Computed values

| Compound | Symmetry | System | Theory | Calculated bandgap [eV] | expt. |
|---|---|---|---|---|---|
| monoclinic potassium tin hydride KSnH | P21/m | - | HSE12 | 1.04 | - |
| tetragonal strontium yttrium ruthenium silicide SrYRu2Si2 | P4mm | - | DFT-PBEsol | 0.00 | - |
| Li2O | P42/mnm | +3% biaxial strain in the (001) plane, other dimensions held | hybrid DFT (HSE06) | 4.74 | unstrained Li2O (Fm-3m): optical gap 6.6 eV (optical absorption) |
| monoclinic AgGaSTe | Cc | - | hybrid DFT (HSE06) | 1.59 | - |
| monoclinic calcium gallium hydride CaGaH5 | P21 | - | hybrid DFT (HSE06) | 3.29 | - |
| PbCu2O2 | I41/amd | - | hybrid DFT (HSE06) | 1.67 | PbCu2O2 (C2/c): band gap 1.7 eV (powder, optical measurement) |
| tetragonal titanium vanadium antimonide TiV5Sb2 | P-4m2 | - | hybrid DFT (HSE06) | 0.00 | - |
| rhombohedral titanium zirconium lead selenide TiZrPbSe6 | R3 | - | DFT (r2SCAN) | 0.00 | - |